Computed values

* WZ indium monoarsenide: PBEsol+D3(BJ) volume 27.9 A^3/atom; vs experiment: InAs (F-43m): volume 27.79 Å³/atom (diffraction)
* V2SiN2S2 (P-6m2), -0.8% biaxial strain in the (0001) plane: r²SCAN+rVV10 volume 11.3 A^3/atom